PBE run on Pt2Si (diplatinum silicide) in P63/mmc, P = 10 GPa finished: unit cell dimension a = 4.074 Å, crystal density = 16.06 g cm⁻³, avg. NN distance r_NN = 2.499 Å, average distance from the Pt site to its first coordination shell = 2.774 Å [measured: Pt2Si (α, ZrH2 type, I4/mmm) at ambient pressure: density = 15.196 g/cm³ (at 34 at.% Si, X-ray density)]
PBE run on Ta2Nb2AsP3 in C2, -1% [100] uniaxial strain finished: strain energy = 1.975 meV atom⁻¹, uniaxial stress (+ tensile, − compressive) = -3.765 GPa
GFN1-xTB (tight binding) run on W4S3Se5 in Cm finished: V/N = 18 Å³/atom
PBE run on LaYLu2O6 in P-3m1 finished: orientationally averaged effective hole mass (harmonic average) = 1.219 m_0
GW (G0W0@PBE) run on CsCl (cesium chloride) in Fm-3m, lattice parameters set to RbCl values finished: theoretical band-gap energy = 7.7 eV [measured: unstrained CsCl (Pm-3m): band gap = 8.3 eV]
PW91 run on ZrWS2 in Pmm2, -3% uniaxial strain along [010] finished: density of states N(E) averaged over approximately E_F ± 0.2 eV = 0.515 states/eV per atom, ⟨v_F⟩ = 4.673 10⁵ m/s
MACE-MPA-0 (machine-learned potential) run on Ba2ZrTiO6 in P4mm finished: V/N = 14 Å³/atom
r²SCAN+D3(BJ)-ATM run on BaCaTi2O6 in P4/mmm, shear strain of +5.4% between the [110] and [001] directions (remark: doubtful) finished: orientationally averaged effective hole mass (harmonic average) = 1.225 m_0